Computed values

When SrRhCu (space group Imma, No. 74) is calculated with r²SCAN, the calculated density is 7.60 g cm⁻³, the energy relative to the most stable decomposition products is 15 meV per atom, the E_coh per atom is 3.91 eV per atom and the total density of states (TDOS) at EF is 0.63 per eV per atom. We ran QSGW with the vertex on SiSe (space group Cmc2₁, No. 36) and found that its vertex-corrected QSGW band gap is 1.50 eV and its vertex-corrected QSGW direct band gap is 1.59 eV. We ran HSE06 on Ga₇AlAs₈ (space group F-43m, No. 216) and found that its theoretical band gap with SOC is 1.29 eV, its calculated density is 5.05 g cm⁻³ and its energy relative to the most stable decomposition products is 1 meV per atom. We ran HSE06 on Mg3CdTe4 (space group P-43m) and found that its theoretical minimum direct band gap is 2.76 eV and its theoretical band gap with SOC is 2.47 eV. Experimentally, Mg3CdTe4 (alloy, F-43m) has a band gap of 2.8 eV (film).